First-principles data

cubic CdF₂, on the lattice of HgF2 by optB88-vdW → incompressibility 71 GPa; vs experiment: unstrained CdF2 (Fm-3m): bulk modulus 105.4 GPa (adiabatic)
ScInAl₂N₄ [P4mm, #99] by PBEsol → incompressibility 207 GPa
wurtzite ZnS [P63mc], +2.25% biaxial strain in the (0001) plane by PBEsol → incompressibility 69 GPa; vs experiment: unstrained ZnS (P63mc): bulk modulus 80 GPa (energy-dispersive x-ray diffraction in a diamond anvil cell)
SrSi₂ [R3̄m, #166] by PBEsol → incompressibility 60 GPa; vs experiment: SrSi2 (SrSi2 type, P4332): bulk modulus 50.3 GPa
ordered Ga₀.₅Al₀.₅P [I4̄2d, #122] by PBEsol → incompressibility 86 GPa
GaP, -0.8% biaxial strain in the (001) plane by PBEsol → incompressibility 89 GPa; vs experiment: unstrained GaP (cubic, F-43m): bulk modulus 89 GPa
NiPtCu₂ [I4/mmm, #139] by EAM (force field) → incompressibility 181 GPa
LiNbO₃ [P6₃, #173] by PBEsol → incompressibility 142 GPa; vs experiment: LiNbO3 (R3c): bulk modulus 112 GPa
fcc Ir [Fm-3m] by GFN1-xTB (tight binding) → incompressibility 211 GPa; vs experiment: bulk modulus 355 GPa (fcc)
LiAgGe [P63/mmc] by MACE-MPA-0 (machine-learned potential) → incompressibility 59 GPa
Sc3BTl [Pm-3m] by PBEsol → incompressibility 82 GPa
HfPtSi [F4̄3m, #216] by rSCAN → incompressibility 176 GPa